1. Mo₂SSe₃ (space group Cm): rev-vdW-DF2 average volume per atom 19.8 A^3/atom
2. CuPb₄Se₂Te₃ (space group I4mm): r2SCAN+rVV10 average volume per atom 29.3 A^3/atom
3. B20 RuSi, +0.75% biaxial strain in the (111) plane: hybrid DFT (HSE06) average volume per atom 13.0 A^3/atom
4. B₆Ca (space group Pm3̄m): DFT (PBEsol) average volume per atom 10.1 A^3/atom [experimental value: volume = 10.17 Å³/atom (diffraction)]
5. Co₂MnPd (space group P3m1): PET-OMat-S (machine-learned potential) average volume per atom 12.7 A^3/atom
6. Pt₄Te (space group P4̄2₁c): MS-PBEl average volume per atom 17.0 A^3/atom
7. Cu₃MoTi₄ (space group P4/mmm): DFT (PBEsol) average volume per atom 14.4 A^3/atom
8. CdS (space group R3m): DFT (r2SCAN) average volume per atom 25.4 A^3/atom [experimental value: CdS (F-43m): volume = 24.81 Å³/atom (diffraction)]
9. Al₇CoTi₂W₂ (space group Imm2): DFT (r2SCAN) average volume per atom 14.7 A^3/atom
10. AlCs₃F₆ (space group I4/mmm): PET-MAD-S 1.6 (machine-learned potential) average volume per atom 20.0 A^3/atom [experimental value: AlCs3F6 (Fm-3m): volume = 20.26 Å³/atom (diffraction)]
11. Ge₂Te₃ (space group P3̄1m), +1.5% uniaxial strain along [0001]: r2SCAN+rVV10 average volume per atom 29.9 A^3/atom
12. Br₆ITl (space group R3̄m): mBEEF average volume per atom 41.3 A^3/atom
13. NiPtBi3 (space group P21/m): PET-OMAD-S (machine-learned potential) average volume per atom 22.9 A^3/atom
14. Cd₃Hg₂S₃Te₂ (space group I4̄m2): PET-OMAD-S (machine-learned potential) average volume per atom 28.5 A^3/atom
15. anti-CdI2-type OTi₂, -0.5% uniaxial strain along [0001]: DFT (r2SCAN) average volume per atom 12.1 A^3/atom
16. CdMgO₆Zn₄ (space group Cm): DFT (PBEsol) average volume per atom 12.5 A^3/atom